First-principles data

r2SCANh predicts that monoclinic Tl₂TeI₆ (P2₁/c) (on the r2SCAN+rVV10 structure) has a calculated E_gap of 2.1 eV. When it is measured, the optical gap is 1.47 eV (optical). MS2 gives orthorhombic intermetallic RuGa₂ (Fddd) an average volume per atom of 14 Å^3/atom.